DFT results

SrMg4 in I4/m by HSE (remark: without LO-TO splitting) -> ω_max(Γ) 288 1/cm
BeCd3Te3S in Cm by GGA-PBEsol (remark: without LO-TO splitting) -> ω_max(Γ) 513 1/cm
Fe2SiGe in P4/mmm by vdW-DF3-opt1 (remark: without LO-TO splitting) -> ω_max(Γ) 344 1/cm
Pb2TaO4 in I4/mmm, at 2 GPa by HSE (remark: without LO-TO splitting) -> ω_max(Γ) 569 1/cm
Ag2ZnSnS4 in I-42m by r²SCAN (remark: without LO-TO splitting) -> ω_max(Γ) 338 1/cm
tetragonal rutile SnO2 by rigid-ion Morse (force field) (remark: without LO-TO splitting) -> ω_max(Γ) 857 1/cm; vs measured: highest zone-centre phonon = 782 cm⁻¹ (rutile, single crystal, B2g)
W3MoS5Se3 in P3m1, +0.8% strain applied along the [11-20] axis by CHGNet 0.3.0+D3(BJ) (machine-learned potential) (remark: without LO-TO splitting) -> ω_max(Γ) 395 1/cm
wolframite-type MgWO4 in P2/c, -0.8% biaxial strain in the (001) plane by r²SCAN (remark: without LO-TO splitting) -> ω_max(Γ) 929 1/cm; vs measured: unstrained MgWO4 (P2/c): highest zone-centre phonon = 917 cm⁻¹ (Raman spectroscopy)
Cu3Ga in I4/mmm by GGA-PBEsol (remark: without LO-TO splitting) -> ω_max(Γ) 236 1/cm
AlB3P2As2 in Cmm2 by PET-OMat-S (machine-learned potential) (remark: without LO-TO splitting) -> ω_max(Γ) 658 1/cm
AlAs by r²SCAN (remark: without LO-TO splitting) -> ω_max(Γ) 358 1/cm; vs measured: highest zone-centre phonon = 363 cm⁻¹ (zinc blende, Raman)
rock-salt CdS in Fm-3m, (110) biaxial strain, ε = +1% by r²SCAN (remark: without LO-TO splitting) -> ω_max(Γ) 139 1/cm; vs measured: CdS (F-43m): highest zone-centre phonon = 246 cm⁻¹ (film, 4.1 nm, 100 K, in situ resonant Raman)
BeCd2Zn2Te5 in Imm2 by GGA-PBEsol (remark: without LO-TO splitting) -> ω_max(Γ) 437 1/cm
MgCd3S4 in P3m1 by GGA-PBEsol (remark: without LO-TO splitting) -> ω_max(Γ) 355 1/cm
Mg2Cd3SSe4 in R3m by GGA-PBEsol (remark: without LO-TO splitting) -> ω_max(Γ) 320 1/cm
VCo3Si4 in R3 by r²SCAN (remark: without LO-TO splitting) -> ω_max(Γ) 460 1/cm
InGa4P2As3 in R3m by GGA-PBEsol (remark: without LO-TO splitting) -> ω_max(Γ) 366 1/cm
TaNb5As2P4 in Imm2 by PET-OMAD-S (machine-learned potential) (remark: without LO-TO splitting) -> ω_max(Γ) 379 1/cm
HfTi2Ru3Al6 in Imm2 by r²SCAN (remark: without LO-TO splitting) -> ω_max(Γ) 400 1/cm
A15 Nb3Rh by r²SCAN (remark: without LO-TO splitting) -> ω_max(Γ) 300 1/cm
Mg2Zn2SSe3 in P3m1, +2% uniaxial strain along [11-20], other dimensions held by r²SCAN (remark: without LO-TO splitting) -> ω_max(Γ) 364 1/cm
Si5C in P3m1 by GFN1-xTB (tight binding) (remark: without LO-TO splitting) -> ω_max(Γ) 635 1/cm
SiO2 in Ibam, at 6 GPa by HSE06+D3 (remark: without LO-TO splitting) -> ω_max(Γ) 1081 1/cm; vs measured: SiO2 (P42/mnm) at ambient pressure: highest zone-centre phonon = 966.2 cm⁻¹ (Raman)
Tl3TaTe4 in I-43m by HSE (remark: without LO-TO splitting) -> ω_max(Γ) 221 1/cm
Ti4ZrN4 in I4/m, (001) biaxial strain, ε = -1.5% by GGA-PBEsol (remark: without LO-TO splitting) -> ω_max(Γ) 622 1/cm
Nb2TiMo in F-43m by PET-OMAD-S (machine-learned potential) (remark: without LO-TO splitting) -> ω_max(Γ) 251 1/cm
CaSiN2 in I-42d by r²SCAN (remark: without LO-TO splitting) -> ω_max(Γ) 925 1/cm
Pd3Ge2 in P-3m1 by PET-MAD-S 1.6 (machine-learned potential) (remark: without LO-TO splitting) -> ω_max(Γ) 219 1/cm
Sr2SiO4 in I4/mmm by HSE (remark: without LO-TO splitting) -> ω_max(Γ) 627 1/cm
Sn2ClF5 in I4mm by DFT-LDA (remark: without LO-TO splitting) -> ω_max(Γ) 527 1/cm
AlB2N3 in P3m1 by r²SCAN (remark: without LO-TO splitting) -> ω_max(Γ) 1176 1/cm
Hf3Rh2Cu in P4/mmm by HSE (remark: without LO-TO splitting) -> ω_max(Γ) 161 1/cm